DFT results

Formula	Symmetry	System	Functional	Remark	Result	observed
Mg3ZnIn2	P-62m	neutral B interstitial, 36-atom cell, from the pure elements	PET-OMat-S (machine-learned potential)	-	ΔEf 1.74 eV	-
Heusler MnCo₂Si	Fm-3m	-	MACE-MPA-0 (machine-learned potential)	-	V/N 11.0 Å^3/atom	volume = 11.09 Å³/atom (diffraction)
RhAl₃ (11-20)	P-6m2	7.3 Å film	DFT (PBEsol)	-	mean NN distance 2.525 Å; distance between the top and bottom atomic planes of the slab 5.791 Å; smallest interatomic separation 2.435 Å	-
Ni₇Ag	Fm-3m	neutral vacancy on the nickel sublattice (next to 2 Ag and 10 Ni), 32-atom cell	r2SCAN meta-GGA	-	N(E) within ~0.4 eV of EF 1.172 states/eV per atom; spin polarization near the Fermi level -74.55 %; net spin magnetisation per cell 19.28 μB; maximum site-projected spin moment 0.821 μB	-
β-CuGaO₂	-	neutral vacancy on the gallium sublattice, 32-atom cell, from the pure elements	DFT (PBEsol)	-	ΔEf 3.06 eV	-
Pd₂LiBi (110)	P4/mmm	4.8 Å film	DFT (PBEsol)	-	N(E) within ~0.2 eV of EF 0.364 states/eV per atom	-
W3MoSi8	Cmmm	(010) surface, 11.7 Å film	r2SCAN meta-GGA	-	surface energy 2.62 J m-2	-
MnCo3	P4/mmm	-	DFT (PBEsol)	-	lowest optical-branch frequency at the BZ center (negative for an imaginary mode) 211.9 cm⁻¹	-
CaCu5-type YCo₅	-	zinc atom occupying a cobalt lattice site (6-fold site), 10% Zn	DFT (PBEsol)	-	N(E) within ~0.4 eV of EF 1.315 states/eV per atom; spin polarization near the Fermi level -59.67 %; net spin magnetisation per cell 11.51 μB; maximum site-projected spin moment 1.447 μB	-
TaW	Cmmm	-	vdW-DF-cx	-	N(E) within ~0.2 eV of EF 0.737 states/eV per atom; ⟨vF⟩ 6.505 10⁵ m/s	-
HfS2	P63mc	sheet, 4 layers	HSE06 hybrid DFT	-	computed smallest direct gap 2.817 eV	-
Y₃Sc₂InN₆	Cm	-	DFT (PBEsol)	-	cell length a 17.14 Å; lattice parameter b 3.332 Å; c 5.789 Å; density ρ 5.920 g cm⁻³; mean NN distance 2.304 Å; ∠(a, c) of the conventional cell 109.5 degrees	-
CaAg	Cmcm	neutral vacancy on the calcium sublattice, 24-atom cell, Ca-rich	r2SCAN meta-GGA	-	ΔEf 1.99 eV	-
MgTe (10-10)	P6₃mc	3.9 Å film	HSE06@PBE	-	computed smallest direct gap 3.646 eV	bulk MgTe (F-43m): band gap = 3.6 eV
NiSi	Pmmn	-	vdW-DF2	doubtful: it relaxed to a cell whose proportions differ from the given one's by over 8%	N(E) within ~0.2 eV of EF 0.333 states/eV per atom; ⟨vF⟩ 5.578 10⁵ m/s	-
HfTiS4	P2/m	sheet, 1 layer	r2SCAN+D3(BJ)	-	IP 6.40 eV	-
Fe₂RuPb (110)	Fm-3m	8.7 Å film	DFT (PBE)	-	N(E) within ~0.2 eV of EF 1.145 states/eV per atom; spin polarization near the Fermi level -19.28 %; maximum site-projected spin moment 2.570 μB	-
HfGeSiN₄	I2₁2₁2₁	-	DFT (PBE)	-	formation enthalpy -0.86 eV per atom	-
RuGe₂ (111)	Fm-3m	13.5 Å film	MACE-MPA-0 (machine-learned potential)	-	surface energy 0.58 J m-2	-
Mo2N	R-3m	(11-20) surface, 5.8 Å film	RPBE	-	N(E) within ~0.2 eV of EF 0.693 states/eV per atom	-
WMoS₃Te	Pmn2₁	-	GLLB-SC	-	computed smallest direct gap 1.577 eV	-
GeSi9	I-4	-	HSE06@PBE	doubtful: the k-points may have missed a band edge, or a crossing of bands	computed width of the largest electronic gap close to EF 1.138 eV; computed ε(lowest unoccupied) − ε(highest occupied) 1.138 eV	-
ordered GaTe₀.₂₅Se₀.₇₅	P3m1	sulfur atom occupying a selenium lattice site (site 2 of 3), 1 in 12	PBEsol+D3(BJ)	doubtful: it includes the strain energy of another functional's geometry	ΔE_sub -0.33 eV	-
fluorite-type PtAl₂ (111)	Fm-3m	17.0 Å film	DFT (PBE)	-	computed VBM–CBM gap 0.00 eV	bulk PtAl2 (Fm-3m): band gap = 0 eV (a metal, no gap)